{"formula": "YTaN2O", "sg": "No. 26", "case": "(110)-oriented surface, film thickness 9.0 Å", "xc": "mBEEF", "remark": "doubtful: it includes the strain energy of another functional's geometry", "surface formation energy [J m-2]": 1.84}
{"formula": "Sr3BiS4", "sg": "I4/mmm", "case": "neutral S vacancy (next to 1 Bi and 5 Sr), 32-atom cell", "xc": "HSE06", "DOS near EF (about ±0.4 eV) [states/eV per atom]": 0.219}
{"formula": "9R elemental lithium", "sg": "No. 166", "xc": "PET-MAD-S 1.6 (machine-learned potential)", "mean atomic volume [Å^3/atom]": 21.1, "expt.": "volume 21.06 Å³/atom (20 K, diffraction)"}
{"formula": "HfZrSbAs", "sg": "No. 164", "case": "Sb_i^0 defect, supercell of 32 atoms", "xc": "SOGGA11", "DOS near EF (about ±0.4 eV) [states/eV per atom]": 0.406}
{"formula": "Pd3AuZn4", "sg": "No. 123", "case": "(110)-oriented surface, film thickness 4.1 Å", "xc": "r2SCAN", "surface formation energy [J m-2]": 1.31}
{"formula": "Mo6Ni7", "sg": "No. 166", "case": "(10-11)-oriented surface, film thickness 4.0 Å", "xc": "r²SCAN+rVV10", "DOS near EF (about ±0.2 eV) [states/eV per atom]": 1.113}
{"formula": "Y2AgSn", "sg": "No. 123", "case": "V_Y^0 defect, 32-atom cell, μi = μi(pure element)", "xc": "r2SCAN", "formation enthalpy [eV]": 1.55}
{"formula": "ScPd7Ga2", "sg": "No. 139", "case": "(100)-oriented surface, film thickness 8.0 Å", "xc": "r²SCAN+SOC", "DOS near EF (about ±0.2 eV) [states/eV per atom]": 0.338}
{"formula": "Sr2Ni2Sn2N", "sg": "No. 12", "case": "(010)-oriented surface, film thickness 4.2 Å", "xc": "PBEsol", "workfunction [eV]": 3.13}
{"formula": "CsTe2O6", "sg": "Fd-3m", "case": "neutral H interstitial, 36-atom cell", "xc": "TM", "remark": "doubtful: the cells may differ in a second way, such as a distortion that only some of them made, so their differences needn't come from the stated change", "DOS near EF (about ±0.4 eV) [states/eV per atom]": 0.074}
{"formula": "CaScPt2Ga2", "sg": "No. 164", "case": "Mg_Sc defect, site fraction 1/6", "xc": "HSE06", "DOS near EF (about ±0.4 eV) [states/eV per atom]": 0.441}
{"formula": "ScVAsPO8", "sg": "No. 8", "xc": "PET-OMat-S (machine-learned potential)", "mean atomic volume [Å^3/atom]": 12.2}
{"formula": "WHg2TlF6", "sg": "Immm", "case": "(001) surface, 9.7 Å film", "xc": "PET-MAD-S 1.6 (machine-learned potential)", "surface formation energy [J m-2]": 0.08}
{"formula": "diindium trisulfide", "sg": "No. 8", "xc": "DD-PBE0", "calculated largest energy gap near the Fermi level [eV]": 2.167, "calculated HOMO-LUMO gap [eV]": 2.167, "expt.": "In2S3 (β, I41/amd): band gap 2.0 eV (direct)"}
{"formula": "YZrPSe", "sg": "No. 160", "case": "(11-20)-oriented surface, film thickness 3.8 Å", "xc": "PBEsol", "DOS near EF (about ±0.2 eV) [states/eV per atom]": 0.947}
{"formula": "wollastonite-type calcium metagermanate", "case": "Sn_Ge defect (site 2 of 3), site fraction 1/6", "xc": "PBEsol", "substitution energy E_sub [eV]": 1.48}